compound  symmetry  case  method  remark  result  measured
Sn3SiS8  -  substitutional Sb impurity at the Sn site (site 2 of 2) in a sheet, sublattice concentration 1/6  optB86b-vdW  -  vacuum work function 5.8 eV  -
dolomite-type MgCdC2O6  -  substitutional B impurity at the C site, sublattice concentration 1/8  GGA-PBE  -  cell spin magnetic moment 0.999 μ_B; largest on-site spin moment 0.193 μ_B  -
Sr2ZrSnO6  P4/mbm, #127  (100)-oriented surface, slab thickness = 11.6 Å  HSE03  -  IP 6.8 eV  -
zircon-type HfSiO4  -  (110)-oriented surface, slab thickness = 9.4 Å  GGA-PBE  -  computed direct band gap 4.421 eV  -
AlSb  F-43m, #216  (110)-oriented surface, slab thickness = 13.1 Å  optB86b-vdW  -  computed energy gap 0.6 eV  bulk AlSb (F-43m): band gap = 1.63 eV (300 K, bulk)
CdZn2O3  P3m1, #156  substitutional Ga impurity at the Cd site (site 2 of 2), sublattice concentration 1/6  revPBE+D3(BJ)  doubtful: it includes the strain energy of another functional's geometry  substitution energy E_sub -2.4 eV  -
TiPdSi2  P2_1/m, #11  (010)-oriented surface, slab thickness = 7.0 Å  PBE+rVV10L  -  electronic DOS in a window of about ±0.2 eV centered on the Fermi energy 0.615 states/eV per atom  -
SnSi5Ge10  Imm2  -  PET-OMat-S (machine-learned potential)  -  atomic volume 23 Å^3/atom  -
RuCoSi2  P4/mmm, #123  -  MACE-MPA-0 (machine-learned potential)  -  min. optical phonon freq. at Γ (imag. as negative) 121.2 cm^-1  -
Sn3GeSi2N8  Pm, #6  -  MACE-MPA-0 (machine-learned potential)  -  atomic volume 14 Å^3/atom  -
CsSn2Cl5  I4/mcm, #140  -  PET-OMAD-S (machine-learned potential)  -  ΔHf -1.3 eV/atom  -
TiCrSb2  P-3m1  (10-10) surface, 7.0 Å film  GGA-PBEsol  -  vacuum work function 4.8 eV  -
beta-Y2Si2O7  -  -  GGA-PBEsol  -  atomic volume 13 Å^3/atom  volume = 12.91 Å³/atom (100 K, diffraction)
zinc-blende CdS  F-43m  (110) surface, 8.3 Å film  PBE0@PBE  -  electron affinity χ 3.7 eV  CdS (P63mc): electron affinity = 4.5 eV (n-type)
Mg2ZnSi2  P2/c  (001) surface, 16.7 Å film  GGA-PBE  -  computed energy gap 0.0 eV  -
TiSiO4  I-4m2, #119  with -1.5% equibiaxial strain parallel to (001) in the ordered crystal's frame  GGA-PBE  -  length of lattice vector a 5.538 Å; lattice parameter c 8.127 Å  -
Hf2S2SeTe  Pm  sheet, 2 layers  rev-vdW-DF2  -  computed energy gap 0.0 eV  -
Li2CaNb2O7  Cmcm, #63  -  HSE06@PBE  -  computed energy gap 3.9 eV  -
InAl2GaO6  R3, #146  -  GGA-PBE  -  mass per unit volume 5.492 g/cm³; mean NN distance 1.939 Å; length of lattice vector a 5.081 Å; lattice parameter c 13.57 Å; Al–neighbour distance averaged over the 6 closest atoms 1.961 Å; Ga–neighbour distance averaged over the 6 closest atoms 2.034 Å  -
Sc4InN5  I4/m, #87  -  PET-OMat-S (machine-learned potential)  -  G_VRH 129.2 GPa; Young's modulus E in the Hill approximation 314.0 GPa; elastic stiffness constant C11 341.3 GPa; elastic stiffness constant C12 100.3 GPa; elastic stiffness constant C13 109.1 GPa; elastic stiffness constant C33 331.5 GPa  -
NiCoO2  R-3m, #166  substitutional Cu impurity at the Co site, sublattice concentration 1/7  LDA  doubtful: it includes the strain energy of another functional's geometry  substitution energy E_sub 1.9 eV  -
NaBiSSe  R3m, #160  (11-20)-oriented surface, slab thickness = 8.3 Å  LAK  -  IP 5.1 eV  -
Ti2CN  R-3m, #166  -  r2SCAN+D3(BJ)-ATM  -  atomic volume 10 Å^3/atom  -
MoP2  C2/m  (100) surface, 14.9 Å film  LDA  -  vacuum work function 4.7 eV  -
Sb2OS2  C2/m, #12  2D form, 1 ML  rev-vdW-DF2  -  cleaving energy 0.4 J m-2  -
Ge3Si3N8  R-3m, #166  -  PBE+D3(BJ)  -  average electronic part of the relative permittivity 5.929  -
SnSiO4  Cmmm  (010) surface, 6.5 Å film  PBEsol+D3  -  IP 7.6 eV  -
La2AlLuO6  Pm, #6  -  GGA-PBE  -  atomic volume 15 Å^3/atom  -
Cr2PAs  Pmn2_1, #31  (100)-oriented surface, slab thickness = 4.7 Å  GGA-PBEsol  doubtful  electronic DOS in a window of about ±0.2 eV centered on the Fermi energy 0.514 states/eV per atom  -
rock-salt SnSe  Fm-3m  -  LDA  doubtful: the gap is so narrow that the bands may be crossed or inverted  computed direct band gap 0.089 eV  SnSe (Pnma): smallest direct gap = 1.3 eV
Bi2Sb4Te9  C2/m  sheet, 1 layer  PBE+D3(BJ)  -  mean NN distance 3.026 Å; thickness d from the bottommost to the topmost atom 7.536 Å; length of lattice vector a 4.270 Å; length of lattice vector b 22.25 Å  -
3C-SiC  -  (110)-oriented surface, 9.2 Å slab, dangling bonds saturated with H  GGA-PBEsol  -  IP 5.1 eV  -